Compound; Space group; Case; Theory; Remark; Average volume per atom [Å³ per atom]; expt.
BaCaTi2O6 (barium calcium titanium oxide); Fm-3m; -2.4% biaxial strain in the (001) plane; rigid-ion Morse (force field); -; 12; -
Mg2Cd3Te5; R3m; +1% uniaxial strain along [0001]; PBEsol; -; 34; -
Ti-Ir-Co compound TiIrCo2; P4/mmm; +0.5% biaxial strain in the (110) plane; MACE-MPA-0 (machine-learned potential); -; 13; -
SnSi4C5; Imm2; -0.5% biaxial strain in the (001) plane; PBEsol; -; 11; -
SnSi3O8; Cmmm; -1.2% uniaxial strain along [100]; SCAN; -; 9; -
CrFeCuGa; P4mm; at 16 GPa; PET-OMat-S (machine-learned potential); doubtful: it relaxed to a cell whose proportions differ from the given one's by over 8%; 11; -
SrPbSn2O6; Pmm2; -; PBE; -; 14; -
Ga2PAs; Cm; -1.6% uniaxial strain along [001]; GFN1-xTB (tight binding); -; 23; -
In3Al3As3Bi2Sb; Cm; -; PBE; -; 31; -
CuPt-ordered InAlP2; R3m; -; PET-OMAD-S (machine-learned potential); -; 23; -
BaSrTi2O6 (barium strontium titanium oxide); Imm2; +0.75% biaxial strain in the (001) plane; PBEsol; -; 12; -
rock-salt ScN; Fm-3m; -; SCAN; -; 11; volume = 10.94 Å³/atom (diffraction)
Ti4AlSiC2; Pm; at 10 GPa; PBEsol; -; 12; -
Li2MgMnPd4; R-3m; -3.6% biaxial strain in the (0001) plane; PBEsol; -; 13; -
ZrTiO4 (zirconium titanium oxide); Pmma; -; AM05; -; 13; -
Na6SbBi; P-6m2; +0.5% uniaxial strain along [1-100]; r2SCAN; -; 30; -
SnSiO4; F-43m; -; AM05; -; 23; -
AlSb (aluminum antimonide); -; -; PBE; -; 30; volume = 28.86 Å³/atom (diffraction)
Rh-Co compound RhCo2; P-3m1; -; SevenNet-l3i5 (machine-learned potential); -; 12; -
ZrNb3Si2C6; P3m1; -; r2SCAN; -; 13; -
Ru; -; +1.5% biaxial strain in the (10-10) plane; EAM (force field); -; 14; unstrained Ru (P63/mmc): volume = 13.55 Å³/atom (diffraction)
CaSnGe2; P4/mmm; -; PET-OMAD-S (machine-learned potential); -; 22; -
Cu-Au compound CuAu3; Pm-3m; -; r2SCAN; -; 16; volume = 17.07 Å³/atom (diffraction)
HgZn3S4 (mercury zinc sulfide); Pm; -; PBEsol; -; 21; -
Hf2SnO6; P-3m1; -; SevenNet-0+D3(BJ) (machine-learned potential); -; 11; -
Si6CGe5; P3m1; at 6 GPa; GFN1-xTB (tight binding); -; 20; -
fluorite CdF2; Fm-3m; -; r2SCAN; -; 13; volume = 13.03 Å³/atom (diffraction)
Fe-Co-Ni compound Fe3Co2Ni; P4/mmm; +1% biaxial strain in the (100) plane; EAM (force field); -; 11; -
In4C2Ge; R3m; at 2 GPa; r²SCAN+rVV10; -; 20; -
NaLaSn2O6; P4/mmm; -; SevenNet-0 (machine-learned potential); -; 14; -
VNbAs2Cl2; P2/m; +1% biaxial strain in the (010) plane; PBEsol; -; 19; -
KYHf2O6 (potassium yttrium hafnium oxide); Amm2; -; PBE; -; 14; -